Calculated properties

formula & space group & expt. & functional & result \\
\hline
tetragonal Sc$_{2}$Cu$_{2}$O$_{2}$SeS & P4mm & - & HSE06 & calculated min. direct gap 2.45 eV \\
δ-tungsten(VI) oxide & - & band gap = 2.6 eV (δ (triclinic), before transition to ε phase near -40 C), density = 7.27 g/cm³ (triclinic) & r2SCANh & calculated min. direct gap 2.86 eV; calculated E$_{g}$ (with SOC) 2.80 eV; theoretical density 7.21 g/cm^3 \\
ilmenite silver antimonate & R-3 & AgSbO3 (Fd-3m): band gap = 2.3 eV (powder, spectroscopic ellipsometry) & HSE06 & calculated min. direct gap 1.83 eV \\
orthorhombic lithium indium oxide & Pna2$_{1}$ & LiInO2 (I41/amd): optical gap = 4.0 eV (from a Tauc plot, at an unstated temperature, by diffuse reflectance, on a powder) & HSE06 & calculated min. direct gap 3.19 eV; calculated E$_{g}$ (with SOC) 3.18 eV \\